ordered W0.5Mo0.5Se2 (P-6m2, #187), +4.5% biaxial strain in (0001), no Poisson relaxation by PBE+D3(BJ) (remark: without LO-TO splitting) => highest zone-center phonon 333 cm⁻¹
cubic Rb2S, -1% biaxial strain parallel to (001) by r²SCAN (remark: without LO-TO splitting) => highest zone-center phonon 152 cm⁻¹
HfTiN (Cmmm) by MACE-MPA-0 (machine-learned potential) (remark: without LO-TO splitting) => highest zone-center phonon 568 cm⁻¹
Zn7S5Se2 (I-4m2) by PET-MAD-S 1.6+D3(BJ) (machine-learned potential) (remark: without LO-TO splitting) => highest zone-center phonon 340 cm⁻¹
NiCdO2 (Fd-3m, #227) by MACE-MPA-0 (machine-learned potential) (remark: without LO-TO splitting) => highest zone-center phonon 497 cm⁻¹
Ruddlesden-Popper ZrBa2S4, +1% biaxial strain in (001), no Poisson relaxation by LDA (remark: without LO-TO splitting) => highest zone-center phonon 367 cm⁻¹
AlAuEr (F-43m, #216) by GGA-PBE (remark: without LO-TO splitting) => highest zone-center phonon 174 cm⁻¹
Hg4Mg3S2Se5 (R3m, #160) by PET-OMAD-S (machine-learned potential) (remark: without LO-TO splitting) => highest zone-center phonon 346 cm⁻¹
PbRuO3 (Pm-3m) by GGA-PBEsol (remark: without LO-TO splitting) => highest zone-center phonon 561 cm⁻¹
CdZn5STe5 (P3m1) by Stillinger-Weber (force field) (remark: without LO-TO splitting) => highest zone-center phonon 391 cm⁻¹
C, sheet, -0.8% biaxial strain in its plane by WC (remark: without LO-TO splitting) => highest zone-center phonon 1637 cm⁻¹
ordered GaP0.5As0.5 (Pmn2_1, #31), -1% biaxial strain parallel to (001) by r²SCAN (remark: without LO-TO splitting) => highest zone-center phonon 377 cm⁻¹
BaSrZr2O6 (Amm2) by GGA-PBEsol (remark: without LO-TO splitting) => highest zone-center phonon 754 cm⁻¹
ordered MoTe1.5S0.5, isolated sheet by SevenNet-0 (machine-learned potential) (remark: without LO-TO splitting) => highest zone-center phonon 302 cm⁻¹
ZrGeO4 (P-4m2, #115) by SevenNet-l3i5 (machine-learned potential) (remark: without LO-TO splitting) => highest zone-center phonon 702 cm⁻¹; vs experimental value: ZrGeO4 (I41/a): highest zone-centre phonon = 802 cm⁻¹ (powder, Raman spectroscopy)
cubic perovskite SnKI3, pressurized to 4 GPa by LDA (remark: doubtful: the k-mesh, or the interpolation on it, may be too coarse; without LO-TO splitting) => highest zone-center phonon 126 cm⁻¹
PbSnZr2O6 (P4/mmm) by MACE-MPA-0 (machine-learned potential) (remark: without LO-TO splitting) => highest zone-center phonon 736 cm⁻¹
BiZn2Ni2As (P4mm, #99) by GGA-PBEsol (remark: without LO-TO splitting) => highest zone-center phonon 225 cm⁻¹
TiSSe, isolated sheet by GFN1-xTB (tight binding) (remark: without LO-TO splitting) => highest zone-center phonon 310 cm⁻¹
rhombohedral TiBaO3, +2.4% biaxial strain parallel to (0001) by PET-OMat-S+D3(BJ) (machine-learned potential) (remark: without LO-TO splitting) => highest zone-center phonon 526 cm⁻¹; vs experimental value: unstrained TiBaO3 (R3m): highest zone-centre phonon = 522 cm⁻¹ (single crystal, Raman scattering)
SnLi4S3O (Cmc2_1, #36) by SevenNet-l3i5 (machine-learned potential) (remark: without LO-TO splitting) => highest zone-center phonon 519 cm⁻¹
cuprite (Cu2O), under uniaxial strain of -3% in the [111] direction by PET-MAD-S 1.6 (machine-learned potential) (remark: without LO-TO splitting) => highest zone-center phonon 666 cm⁻¹; vs experimental value: unstrained Cu2O (Pn-3m): highest zone-centre phonon = 79 meV (Γ4- (Γ15-) mode)
Zn4BeS5 (I-4m2, #119) by PET-OMAD-S (machine-learned potential) (remark: without LO-TO splitting) => highest zone-center phonon 562 cm⁻¹
HgCd3S2Se2 (P3m1), +3% biaxial strain in the (0001) plane, other dimensions held by Stillinger-Weber (force field) (remark: without LO-TO splitting) => highest zone-center phonon 339 cm⁻¹
Zn4RbAs3 (P4/mmm, #123), -0.75% biaxial strain parallel to (001) by GGA-PBE (remark: without LO-TO splitting) => highest zone-center phonon 220 cm⁻¹
LaYO3 (P-3m1), +1% biaxial strain in the (10-10) plane by GGA-PBEsol (remark: without LO-TO splitting) => highest zone-center phonon 538 cm⁻¹
wurtzite InN by PBE+D3(BJ) (remark: without LO-TO splitting) => highest zone-center phonon 555 cm⁻¹; vs experimental value: InN (F-43m): highest zone-centre phonon = 457 cm⁻¹ (film, Raman scattering)
Al2InYN4 (P2/m, #10) by PET-OMAD-S (machine-learned potential) (remark: without LO-TO splitting) => highest zone-center phonon 650 cm⁻¹
Sn3S2Se4 (R3, #146), pressurized to 2 GPa by PBE+D3(BJ) (remark: without LO-TO splitting) => highest zone-center phonon 298 cm⁻¹
ZrC (R3m, #160) by MACE-MPA-0 (machine-learned potential) (remark: without LO-TO splitting) => highest zone-center phonon 519 cm⁻¹
MoTe2, isolated sheet by Stillinger-Weber (force field) (remark: without LO-TO splitting) => highest zone-center phonon 331 cm⁻¹
B2 ZnAu (Pm-3m, #221), shear strain of +4.5% between the [001] and [110] directions by GGA-PBE (remark: without LO-TO splitting) => highest zone-center phonon 149 cm⁻¹